{"compound": "Au2Nb3", "space_group": "I4/mmm, #139", "system": "-0.5% biaxial strain in the (001) plane", "method": "r2SCAN", "atomic volume [Å^3/atom]": 17.6, "expt.": "unstrained Au2Nb3 (I4/mmm): volume 17.34 Å³/atom (diffraction)"}
{"compound": "Ag3Cu3In2", "space_group": "R-3m, #166", "system": "+3% biaxial strain in the (10-10) plane", "method": "r2SCAN", "atomic volume [Å^3/atom]": 16.5}
{"compound": "Ga2PbSe2Te2", "space_group": "Cccm, #66", "method": "HISS", "atomic volume [Å^3/atom]": 29.4}
{"compound": "CoLa2Pb4Ru3", "space_group": "P-4m2, #115", "method": "PET-OMat-S (machine-learned potential)", "atomic volume [Å^3/atom]": 23.8}
{"compound": "MgHg2S3", "space_group": "Cc", "system": "-2.4% uniaxial strain along [010]", "method": "MACE-MPA-0 (machine-learned potential)", "atomic volume [Å^3/atom]": 25.5}
{"compound": "La2NiO6V", "space_group": "R-3, #148", "system": "-0.5% biaxial strain in the (0001) plane", "method": "PBEsol", "remark": "not the ground state", "atomic volume [Å^3/atom]": 11.5}
{"compound": "Ca3SbBrCl2", "space_group": "P4/mmm", "method": "BLYP", "atomic volume [Å^3/atom]": 32.8}
{"compound": "LaTlSeTe", "space_group": "R3m", "method": "PET-OMat-S (machine-learned potential)", "atomic volume [Å^3/atom]": 35.6}